Computed values

An atomically thin sheet of alpha-germanium selenide (Pnma) (3L) was studied in LDA, where its electron affinity χ equals 3.91 eV. Experimentally, GeSe (Pnma) has an electron affinity of 4.27 eV (ionisation energy less the band gap).

Within PET-MAD-S 1.6 (machine-learned potential), a (112̄0) slab of ordered Mg₀.₂Zn₀.₈S₀.₈Se₀.₂ (R3m) (d_slab = 5.8 Å) is found to have a surface energy of 0.57 J m-2.

Within PBEsol, a neutral O vacancy in rutile HfO2 (P42/mnm) (24-atom cell, Hf-rich) is found to have a defect formation enthalpy ΔH_f of 1.65 eV.

Within PBE, a (001) slab of MoTaO₄ (P2₁/c) (d_slab = 9.9 Å) is found to have a mean nearest-neighbour (NN) spacing of 1.956 angstrom, a z_max − z_min of the slab's atomic positions of 10.08 angstrom and a minimum nearest-neighbour distance of 1.890 angstrom.

ordered Ba₀.₇₅Sr₀.₂₅S (Pm3̄m) was studied in PBE, where its cell volume per atom equals 32.3 Å³ per atom.

An atomically thin sheet of ordered TaSnSe₃.₅S₀.₅ was studied in r²SCAN (remark: doubtful), where its electron work function equals 5.29 eV.

A slab cut parallel to the (112̄0) plane of SnCdSb₂ (film thickness ~7 Å, plane indexed on the ordered lattice, As replacing the outermost Sb atoms) was studied in PBE+D3(BJ) (remark: doubtful: the k-mesh, or the interpolation on it, may be too coarse), where its mean density of states in a window of roughly ±0.2 eV centred on E_F equals 0.473 states/eV per atom.

Within r²SCAN+rVV10, S substituting for Te (next to 3 Sb) in GeSb2Te4 (R3m) (1 in 16) is found to have an energy of substitution of -0.09 eV.

Within r²SCAN, a (001) slab of cubic zirconium carbide (d_slab = 9.4 Å) is found to have an electron work function of 3.96 eV. In experiments on ZrC (Fm-3m), the work function is 3.8 eV.

Within PBEsol, a (0001) slab of corundum-type indium sulfide (d_slab = 8.9 Å) is found to have an ionization potential of 6.74 eV.

Within PBE, bcc iron is found to have a mean density of states in a window of roughly ±0.4 eV centred on E_F of 0.934 states/eV per atom, a degree of spin polarisation around E_F of 30.94 % and a maximum atom-resolved spin moment of 2.171 μ_B. Experimentally, it has an ordered moment of 2.2 μB (for Fe, by neutron scattering).

Within PBEsol, a nitrogen-on-carbon substitution (next to 3 Mo and 3 Ti) in Al₂Mo₃TiC₂ (P3m1) (1 out of 8) is found to have an energy of substitution of -1.25 eV.

Within PET-OMat-S+D3(BJ) (machine-learned potential), the neutral silicon self-interstitial in ordered Ge₁.₅Si₁.₅N₄ (R3) (28-site supercell, all Δμ = 0 relative to the elemental phases) is found to have a defect formation enthalpy ΔH_f of 6.64 eV.

An atomically thin sheet of ordered In₀.₅Ga₀.₅S₀.₇₅Te₀.₂₅ (Cm) (1-layer slab) was studied in LDA (remark: doubtful: it includes the strain energy of another functional's geometry), where its formation energy per atom equals -0.53 eV/atom.

Within PBEsol, Ru substituting for Ni in L12 NiPt3 (Pm-3m) (1 in 8) (remark: doubtful) is found to have an energy of substitution of 0.37 eV.

A sheet of SnPtS4 (C2/m) (1 layer) was studied in PBE0@PBE, where its ionization potential equals 7.09 eV.

Within PBE, a slab cut parallel to the (101̄0) plane of ordered Ta₀.₅Nb₀.₅C (approx. thickness 8 Å, P instead of the outermost C) is found to have an electron work function of 4.95 eV.

Within PET-MAD-S 1.6 (machine-learned potential), GaIn2H9 (P-3m1) is found to have a cell volume per atom of 12.7 Å³ per atom.

Within PBE+D3(BJ), an aluminum-on-indium substitution (next to 1 In and 3 Se) in ordered In₀.₇₅Ga₀.₂₅Te₀.₅Se₀.₅ (P3m1) (1 out of 12) is found to have a cell parameter a of 4.099 angstrom, a c of 16.91 angstrom, an average distance from the impurity site to the 4 nearest atoms of 2.529 angstrom and a change in average atomic volume of -1.040 %.

A (001) slab of niningerite (magnesium sulfide) (d_slab = 15.7 Å) was studied in LDA (remark: doubtful: it includes the strain energy of another functional's geometry), where its surface energy equals 0.60 J m-2.

Within HSE06@PBE, an atomically thin sheet of ordered W₀.₅Mo₀.₅SSe (Cm) (2L) is found to have a computed band gap of 1.69 eV. As measured, W0.5Mo0.5SSe (alloy, P63/mmc) has an optical gap of 1.74 eV (nanostructure, UV-Vis absorbance).

Sn₆C₅Ge (P3m1) was studied in r²SCAN, where its mean density of states in a window of roughly ±0.4 eV centred on E_F equals 0.172 states/eV per atom.

A selenium-on-sulfur substitution in MgIn₂S₄ (magnesium indium sulfide) (I4₁/amd) (1 out of 16) was studied in PBEsol, where its cell parameter a equals 7.627 angstrom, its c equals 10.77 angstrom, its average distance from the impurity site to the 4 nearest atoms equals 2.663 angstrom and its change in average atomic volume equals 0.912 %.

Within HSE06@PBE, an atomically thin sheet of MoTe₂ (molybdenum ditelluride) is found to have an electron affinity χ of 3.26 eV.